Calculated properties

Calculations on BaMgIn in P4/nmm with r2SCAN (remark: metallic, and in good metals electrons carry most of the heat) yield a B/G ratio of 1.65, a longitudinal wave velocity of 3.31 km s⁻¹, a shear wave velocity of 1.92 km s⁻¹, an average acoustic velocity of 2.13 km s⁻¹, a Debye temperature (ΘD) of 195 K and a minimum phonon thermal conductivity of 0.38 W m⁻¹ K⁻¹.
Calculations on the Ti-Pt-Ga compound Ti6PtGa5 in Immm with r2SCAN (remark: metallic, and in good metals electrons carry most of the heat) yield a B/G ratio of 1.90, a longitudinal wave velocity of 5.53 km s⁻¹, a shear wave velocity of 3.08 km s⁻¹, an average acoustic velocity of 3.43 km s⁻¹, a Debye temperature (ΘD) of 409 K and a minimum phonon thermal conductivity of 1.0 W m⁻¹ K⁻¹.
Calculations on Rb2AgVS4 in Fddd with r2SCAN+rVV10 yield a B/G ratio of 2.24, a longitudinal wave velocity of 3.14 km s⁻¹, a shear wave velocity of 1.66 km s⁻¹, an average acoustic velocity of 1.86 km s⁻¹, a Debye temperature (ΘD) of 183 K and a minimum phonon thermal conductivity of 0.40 W m⁻¹ K⁻¹.
Calculations on defect wurtzite C2HN3 with r2SCAN yield a B/G ratio of 1.02, a longitudinal wave velocity of 14.0 km s⁻¹, a shear wave velocity of 9.15 km s⁻¹, an average acoustic velocity of 10.0 km s⁻¹, a Debye temperature (ΘD) of 1666 K and a minimum phonon thermal conductivity of 5.6 W m⁻¹ K⁻¹.
With r2SCAN, we obtain for YZnAlGe2 in P3m1 (remark: metallic, and in good metals electrons carry most of the heat) a B/G ratio of 1.68, a longitudinal wave velocity of 5.19 km s⁻¹, a shear wave velocity of 2.99 km s⁻¹, an average acoustic velocity of 3.32 km s⁻¹, a Debye temperature (ΘD) of 361 K and a minimum phonon thermal conductivity of 0.83 W m⁻¹ K⁻¹.
Calculations on magnesium iridium palladium silicide (Mg2Ir3PdSi4) in P-4m2 with r2SCAN (remark: metallic, and in good metals electrons carry most of the heat) yield a B/G ratio of 3.45, a longitudinal wave velocity of 5.15 km s⁻¹, a shear wave velocity of 2.35 km s⁻¹, an average acoustic velocity of 2.65 km s⁻¹, a Debye temperature (ΘD) of 315 K and a minimum phonon thermal conductivity of 0.87 W m⁻¹ K⁻¹.
With r2SCAN, we obtain for strontium nickel antimonide (SrNi4Sb2) in R-3m (remark: metallic, and in good metals electrons carry most of the heat) a B/G ratio of 3.58, a longitudinal wave velocity of 4.14 km s⁻¹, a shear wave velocity of 1.87 km s⁻¹, an average acoustic velocity of 2.11 km s⁻¹, a Debye temperature (ΘD) of 240 K and a minimum phonon thermal conductivity of 0.64 W m⁻¹ K⁻¹.
With r2SCAN, we obtain for the Co-Rh-Ga compound CoRhGa2 in P4/mmm (remark: metallic, and in good metals electrons carry most of the heat) a B/G ratio of 2.33, a longitudinal wave velocity of 5.52 km s⁻¹, a shear wave velocity of 2.88 km s⁻¹, an average acoustic velocity of 3.23 km s⁻¹, a Debye temperature (ΘD) of 412 K and a minimum phonon thermal conductivity of 1.2 W m⁻¹ K⁻¹.
With r2SCAN, we obtain for the Sr-Pd-In compound SrPd3In2 in P6/mmm (remark: metallic, and in good metals electrons carry most of the heat) a B/G ratio of 2.07, a longitudinal wave velocity of 4.29 km s⁻¹, a shear wave velocity of 2.33 km s⁻¹, an average acoustic velocity of 2.60 km s⁻¹, a Debye temperature (ΘD) of 280 K and a minimum phonon thermal conductivity of 0.65 W m⁻¹ K⁻¹.
Calculations on the Y-Mg-Au-In compound YMg2Au4In in R-3m with r2SCAN (remark: metallic, and in good metals electrons carry most of the heat) yield a B/G ratio of 2.86, a longitudinal wave velocity of 3.34 km s⁻¹, a shear wave velocity of 1.63 km s⁻¹, an average acoustic velocity of 1.83 km s⁻¹, a Debye temperature (ΘD) of 201 K and a minimum phonon thermal conductivity of 0.50 W m⁻¹ K⁻¹.
Calculations on MnTeO4 in P2/c with r2SCAN+U yield a B/G ratio of 2.18, a longitudinal wave velocity of 6.24 km s⁻¹, a shear wave velocity of 3.33 km s⁻¹, an average acoustic velocity of 3.72 km s⁻¹, a Debye temperature (ΘD) of 486 K and a minimum phonon thermal conductivity of 1.4 W m⁻¹ K⁻¹.
Calculations on Th(HSO4)2(SO4) in P-1 with r2SCAN yield a B/G ratio of 1.91, a longitudinal wave velocity of 4.47 km s⁻¹, a shear wave velocity of 2.48 km s⁻¹, an average acoustic velocity of 2.76 km s⁻¹, a Debye temperature (ΘD) of 353 K and a minimum phonon thermal conductivity of 0.97 W m⁻¹ K⁻¹.
With r2SCAN, we obtain for molybdenum chromium nitride (MoCr3N) in Pm-3m (remark: metallic, and in good metals electrons carry most of the heat) a B/G ratio of 1.45, a longitudinal wave velocity of 6.67 km s⁻¹, a shear wave velocity of 3.99 km s⁻¹, an average acoustic velocity of 4.42 km s⁻¹, a Debye temperature (ΘD) of 581 K and a minimum phonon thermal conductivity of 1.6 W m⁻¹ K⁻¹.
Calculations on titanium niobium aluminum carbide (Ti3NbAl2C2) in P3m1 with r2SCAN (remark: metallic, and in good metals electrons carry most of the heat) yield a B/G ratio of 1.26, a longitudinal wave velocity of 8.34 km s⁻¹, a shear wave velocity of 5.18 km s⁻¹, an average acoustic velocity of 5.71 km s⁻¹, a Debye temperature (ΘD) of 706 K and a minimum phonon thermal conductivity of 1.8 W m⁻¹ K⁻¹.
With r2SCAN+U, we obtain for manganese tin oxide (MnSnO4) in Cmmm a B/G ratio of 2.01, a longitudinal wave velocity of 7.73 km s⁻¹, a shear wave velocity of 4.23 km s⁻¹, an average acoustic velocity of 4.71 km s⁻¹, a Debye temperature (ΘD) of 637 K and a minimum phonon thermal conductivity of 1.9 W m⁻¹ K⁻¹.
Calculations on gadolinium zinc germanide (Gd2Zn6Ge3) in P-62m with r2SCAN (remark: metallic, and in good metals electrons carry most of the heat) yield a B/G ratio of 1.53, a longitudinal wave velocity of 4.60 km s⁻¹, a shear wave velocity of 2.72 km s⁻¹, an average acoustic velocity of 3.01 km s⁻¹, a Debye temperature (ΘD) of 342 K and a minimum phonon thermal conductivity of 0.81 W m⁻¹ K⁻¹.
Calculations on LaPtGa2 in Cmcm with r2SCAN (remark: metallic, and in good metals electrons carry most of the heat) yield a B/G ratio of 2.88, a longitudinal wave velocity of 3.99 km s⁻¹, a shear wave velocity of 1.94 km s⁻¹, an average acoustic velocity of 2.18 km s⁻¹, a Debye temperature (ΘD) of 235 K and a minimum phonon thermal conductivity of 0.57 W m⁻¹ K⁻¹.
With r2SCAN+rVV10, we obtain for YCuMnTe3 in Cmcm a B/G ratio of 1.85, a longitudinal wave velocity of 2.71 km s⁻¹, a shear wave velocity of 1.52 km s⁻¹, an average acoustic velocity of 1.69 km s⁻¹, a Debye temperature (ΘD) of 165 K and a minimum phonon thermal conductivity of 0.35 W m⁻¹ K⁻¹.
Calculations on ZrTiSbAs in P63mc with r2SCAN (remark: metallic, and in good metals electrons carry most of the heat) yield a B/G ratio of 1.71, a longitudinal wave velocity of 5.46 km s⁻¹, a shear wave velocity of 3.13 km s⁻¹, an average acoustic velocity of 3.48 km s⁻¹, a Debye temperature (ΘD) of 377 K and a minimum phonon thermal conductivity of 0.86 W m⁻¹ K⁻¹.
Calculations on barium bismuth oxide (Ba2Bi2O5) in P21/c with r2SCAN yield a B/G ratio of 1.93, a longitudinal wave velocity of 3.29 km s⁻¹, a shear wave velocity of 1.82 km s⁻¹, an average acoustic velocity of 2.03 km s⁻¹, a Debye temperature (ΘD) of 227 K and a minimum phonon thermal conductivity of 0.54 W m⁻¹ K⁻¹.
Calculations on LaAu12 in I4/mmm with r2SCAN (remark: metallic, and in good metals electrons carry most of the heat) yield a B/G ratio of 6.26, a longitudinal wave velocity of 3.08 km s⁻¹, a shear wave velocity of 1.12 km s⁻¹, an average acoustic velocity of 1.27 km s⁻¹, a Debye temperature (ΘD) of 141 K and a minimum phonon thermal conductivity of 0.41 W m⁻¹ K⁻¹.
Calculations on the Ag-In-Ga compound Ag8In2Ga in C2/m with r2SCAN (remark: metallic, and in good metals electrons carry most of the heat) yield a B/G ratio of 4.59, a longitudinal wave velocity of 3.47 km s⁻¹, a shear wave velocity of 1.42 km s⁻¹, an average acoustic velocity of 1.61 km s⁻¹, a Debye temperature (ΘD) of 183 K and a minimum phonon thermal conductivity of 0.51 W m⁻¹ K⁻¹.
With r2SCAN, we obtain for the La-Sc-Au compound La5Sc4Au4 in I4/m (remark: metallic, and in good metals electrons carry most of the heat) a B/G ratio of 2.95, a longitudinal wave velocity of 3.08 km s⁻¹, a shear wave velocity of 1.49 km s⁻¹, an average acoustic velocity of 1.67 km s⁻¹, a Debye temperature (ΘD) of 166 K and a minimum phonon thermal conductivity of 0.37 W m⁻¹ K⁻¹.
Calculations on MgIrF6 in R-3 with r2SCAN yield a B/G ratio of 1.12, a longitudinal wave velocity of 3.58 km s⁻¹, a shear wave velocity of 2.28 km s⁻¹, an average acoustic velocity of 2.51 km s⁻¹, a Debye temperature (ΘD) of 322 K and a minimum phonon thermal conductivity of 0.84 W m⁻¹ K⁻¹.
With r2SCAN, we obtain for Ni2Rh2GeSi in P4mm (remark: metallic, and in good metals electrons carry most of the heat) a B/G ratio of 3.18, a longitudinal wave velocity of 5.80 km s⁻¹, a shear wave velocity of 2.73 km s⁻¹, an average acoustic velocity of 3.07 km s⁻¹, a Debye temperature (ΘD) of 394 K and a minimum phonon thermal conductivity of 1.2 W m⁻¹ K⁻¹.
Calculations on calcium metastannate in C2/c with r2SCAN yield a B/G ratio of 2.12, a longitudinal wave velocity of 7.04 km s⁻¹, a shear wave velocity of 3.79 km s⁻¹, an average acoustic velocity of 4.23 km s⁻¹, a Debye temperature (ΘD) of 543 K and a minimum phonon thermal conductivity of 1.5 W m⁻¹ K⁻¹. In the lab, CaSnO3 (orthorhombic, Pnma) shows a longitudinal speed of sound of 6.97 km/s (polycrystal). In the lab, CaSnO3 (perovskite structure, Pnma) shows a transverse speed of sound of 3.87 km/s (polycrystal).
With r2SCAN, we obtain for Hf2N2S in Immm a B/G ratio of 2.00, a longitudinal wave velocity of 5.35 km s⁻¹, a shear wave velocity of 2.93 km s⁻¹, an average acoustic velocity of 3.27 km s⁻¹, a Debye temperature (ΘD) of 381 K and a minimum phonon thermal conductivity of 0.96 W m⁻¹ K⁻¹.
With r2SCAN, we obtain for europium ruthenium germanide (EuRu2Ge2) in I4/mmm (remark: metallic, and in good metals electrons carry most of the heat) a B/G ratio of 1.78, a longitudinal wave velocity of 4.57 km s⁻¹, a shear wave velocity of 2.59 km s⁻¹, an average acoustic velocity of 2.88 km s⁻¹, a Debye temperature (ΘD) of 324 K and a minimum phonon thermal conductivity of 0.78 W m⁻¹ K⁻¹. When it is measured, the Debye temperature is 180 K (in the basal plane, from anisotropic recoil-free fraction, Eu-151 Moessbauer).
With r2SCAN, we obtain for Sr6Ga2RuO12 in C2/m a B/G ratio of 1.86, a longitudinal wave velocity of 6.17 km s⁻¹, a shear wave velocity of 3.45 km s⁻¹, an average acoustic velocity of 3.85 km s⁻¹, a Debye temperature (ΘD) of 480 K and a minimum phonon thermal conductivity of 1.3 W m⁻¹ K⁻¹.
With r2SCAN, we obtain for magnesium silver antimonide (MgAg4Sb) in C2/m (remark: metallic, and in good metals electrons carry most of the heat) a B/G ratio of 3.99, a longitudinal wave velocity of 3.50 km s⁻¹, a shear wave velocity of 1.52 km s⁻¹, an average acoustic velocity of 1.71 km s⁻¹, a Debye temperature (ΘD) of 191 K and a minimum phonon thermal conductivity of 0.51 W m⁻¹ K⁻¹.
With r2SCAN+rVV10, we obtain for Cs3BiSe3 in P213 a B/G ratio of 2.07, a longitudinal wave velocity of 2.05 km s⁻¹, a shear wave velocity of 1.11 km s⁻¹, an average acoustic velocity of 1.24 km s⁻¹, a Debye temperature (ΘD) of 106 K and a minimum phonon thermal conductivity of 0.20 W m⁻¹ K⁻¹.
With r2SCAN+rVV10, we obtain for copper indium selenide in I-42m a B/G ratio of 2.44, a longitudinal wave velocity of 2.78 km s⁻¹, a shear wave velocity of 1.43 km s⁻¹, an average acoustic velocity of 1.60 km s⁻¹, a Debye temperature (ΘD) of 162 K and a minimum phonon thermal conductivity of 0.36 W m⁻¹ K⁻¹. Experimentally, CuInSe2 (I-42d) has a mean speed of sound of 2.338 km/s. Experimentally, CuInSe2 (chalcopyrite, I-42d) has a Debye temperature of 221.9 K. Experimentally, CuInSe2 (diamond-like, I-42d) has a longitudinal speed of sound of 3.77 km/s (literature experiment) and a transverse speed of sound of 2.1 km/s (literature experiment).